| formula | space group | functional | mean atomic volume [Å^3/atom] | experimental value |
|---|---|---|---|---|
| Cu3PO4 (copper(I) phosphate) | P-3m1 | DFT (r2SCAN) | 11.4 | - |
| CaPb15O16 | Cm | HSE06+D3 | 18.2 | - |
| GeIr2O6 | C2/m | r²SCAN+rVV10 | 9.8 | - |
| Er2Mg3Ru | P4/mmm | r²SCAN+rVV10 | 22.8 | - |
| Ta4In | C2/m | DFT (r2SCAN) | 18.7 | - |
| Mg2(PO4)Cl | Pna21 | r²SCAN+rVV10 | 12.9 | - |
| CuTa2S4 | P3m1 | DFT (r2SCAN) | 18.1 | - |
| LaNiBN | P4/nmm | DFT (r2SCAN) | 13.0 | volume 13.29 Å³/atom (diffraction) |
| In3CrO6 | R-3 | DFT (r2SCAN) | 12.2 | - |
| TiTa44B90 | C2/m | DFT (r2SCAN) | 9.1 | - |
| CaGd4O7 | C2/m | DFT (r2SCAN) | 14.4 | - |
| Mg5Pd2 | P63/mmc | DFT (r2SCAN) | 18.9 | volume 18.99 Å³/atom (diffraction) |
| ZrNiAl-type LaPtSn | - | r²SCAN+rVV10 | 23.6 | LaPtSn (Pnma): volume 23.63 Å³/atom (diffraction) |
| Nb3Ga | P42/n | DFT-PBEsol | 17.1 | Nb3Ga (Pm-3n): volume 17.21 Å³/atom (diffraction) |
| Y3Sn5 | Fdd2 | DFT (r2SCAN) | 27.2 | - |
| Pd2Zn | I4/mmm | DFT (r2SCAN) | 14.2 | - |
| Cu2HgSnSeS3 | Cm | r²SCAN+rVV10 | 21.8 | - |
| TbSnO3Cl | C2/m | DFT (r2SCAN) | 16.3 | - |
| Cs4U3Mo3O20 | P1 | hybrid DFT (HSE06) | 19.7 | volume 18.76 Å³/atom (diffraction) |
| BaCu3Si2 | C2/m | DFT (r2SCAN) | 17.8 | - |
| La2AsS | R-3m | r²SCAN+rVV10 | 27.3 | - |
| BaRuP | P4/nmm | DFT (r2SCAN) | 27.4 | - |
| Cs2SeS | P21/c | DFT (r2SCAN) | 43.7 | - |
| Hf4TaN4 | I4/m | DFT (r2SCAN) | 12.5 | - |